First-principles data

When FeIn2SiSe6 (C2) is calculated with r²SCAN+rVV10, the largest atomic moment is 3.33 μB, the magnetisation is 0.00 T and the lead of parallel spins over the best other order is -12 meV per magnetic atom.
We ran r2SCAN meta-GGA on Gd3In5O12 (P-3m1) and found that its calculated band gap is 1.6 eV.
When YMnGa (P4/nmm) is calculated with r2SCAN meta-GGA, the net magnetic moment is 0.0 μB/atom.
When CaBi2ZrS6 (P2/c) is calculated with r2SCAN meta-GGA, the formation energy is -1.2 eV/atom.
As measured, BaRuO3 (3C cubic perovskite, Pm-3m) has a saturation moment per atom of 0.16 μB. We ran r2SCAN meta-GGA on 6H-barium ruthenate (P63/mmc) and found that its net magnetic moment is 0.4 μB/atom.
We ran r2SCAN meta-GGA on FrK2As (P63cm) and found that its density is 3.68 g/cm³ and its energy above competing phases is 25 meV/atom.
We ran r2SCAN meta-GGA on a (10-11)-oriented surface of magnesium niobate (P3) and found that its surface energy is 1.0 J/m2.
When AlSnN (P3m1) is calculated with r²SCAN+rVV10, the density is 5.63 g/cm³, the energy above competing phases is 54 meV/atom, the cohesive energy is 5.07 eV/atom and the states at Fermi level is 0.15 per eV per atom.
We ran r²SCAN+U on HfV2O5 (P21/c) and found that its largest atomic moment is 1.49 μB, its magnetisation is 0.00 T and its lead of parallel spins over the best other order is -9 meV per magnetic atom.
We ran r2SCAN meta-GGA on Cr8GaGe3C4 (Pmm2) and found that its largest atomic moment is 2.08 μB, its magnetisation is 0.07 T, its size of the spin polarisation at Fermi level is 11 % and its lead of parallel spins over the best other order is -58 meV per magnetic atom.
When La2ZnNiS6 (Pc) is calculated with r²SCAN+rVV10, the density is 4.65 g/cm³, the energy above competing phases is 86 meV/atom and the cohesive energy is 4.87 eV/atom.
When MoB (I41/amd) is measured, the volume is 10.23 Å³/atom (diffraction). When molybdenum monoboride (Fm-3m) is calculated with r2SCAN meta-GGA, the volume is 11 Å³/atom.
We ran HSE06 hybrid DFT on BeMnO2 (Pna21) and found that its formation energy is -2.3 eV/atom.
When Ti2WO7 (P21) is calculated with r²SCAN+rVV10, the density is 5.25 g/cm³, the energy above competing phases is 42 meV/atom and the cohesive energy is 6.74 eV/atom.
When Ni6Ir (C2/c) is calculated with r2SCAN meta-GGA, the largest atomic moment is 0.88 μB, the magnetisation is 0.78 T, the size of the spin polarisation at Fermi level is 63 % and the lead of parallel spins over the best other order is 34 meV per magnetic atom.
We ran r2SCAN meta-GGA on Gd2Mg2O5 (Pnma) and found that its density is 6.35 g/cm³, its energy above competing phases is 115 meV/atom and its cohesive energy is 6.13 eV/atom.
As measured, MnP (Pnma) has a density of 5.71 g/cm³. We ran r2SCAN meta-GGA on manganese phosphide (P63/mmc) and found that its density is 4.88 g/cm³, its energy above competing phases is 60 meV/atom, its cohesive energy is 3.80 eV/atom and its states at Fermi level is 0.38 per eV per atom.
When Ga2HfTaN5 (Pca21) is calculated with r2SCAN meta-GGA, the density is 9.13 g/cm³, the energy above competing phases is 76 meV/atom and the cohesive energy is 5.96 eV/atom.
We ran r2SCAN meta-GGA on ScTh3P2O3N (P21/m) and found that its formation energy is -2.9 eV/atom.
We ran r²SCAN+rVV10 on potassium monophosphide (P212121) and found that its density is 2.14 g/cm³, its energy above competing phases is -10 meV/atom and its cohesive energy is 2.80 eV/atom.
We ran r²SCAN+rVV10 on PtSc2S4 (C2/c) and found that its calculated band gap is 1.3 eV.
We ran r²SCAN+rVV10 on BiInTeSe (R-3m) and found that its density is 7.26 g/cm³, its energy above competing phases is 90 meV/atom, its cohesive energy is 2.95 eV/atom and its states at Fermi level is 0.03 per eV per atom.
When Mn2CrSbS6 (Cm) is calculated with r²SCAN+rVV10, the formation energy is -0.8 eV/atom.
When WBi (P4/nmm) is calculated with r²SCAN+rVV10, the volume is 24 Å³/atom.
When TbTm4OsTe4 (C2/m) is calculated with r²SCAN+rVV10 (remark: 4f levels left out), the calculated band gap is 0.0 eV.
When Fe9Sn (I4/m) is calculated with r2SCAN meta-GGA, the net magnetic moment is 2.4 μB/atom.
When Sc2Be3SiC4 (P-3m1) is calculated with r2SCAN meta-GGA, the formation energy is -0.5 eV/atom.
When VMo2GaB4 (Pmmm) is calculated with r2SCAN meta-GGA, the volume is 10 Å³/atom.
When Mn2RhIr (Cmmm) is calculated with r2SCAN meta-GGA, the volume is 14 Å³/atom.
When CrIr2 (Cmcm) is calculated with r2SCAN meta-GGA, the largest atomic moment is 2.16 μB, the magnetisation is 0.00 T, the size of the spin polarisation at Fermi level is 0.00 % and the lead of parallel spins over the best other order is -199.4 meV per magnetic atom.
When AlHfVO6 (Pnc2) is calculated with r2SCAN meta-GGA, the formation energy is -3.1 eV/atom.
We ran r²SCAN+U on Gd2Ni2O5 (Cmcm) and found that its calculated band gap is 1.6 eV.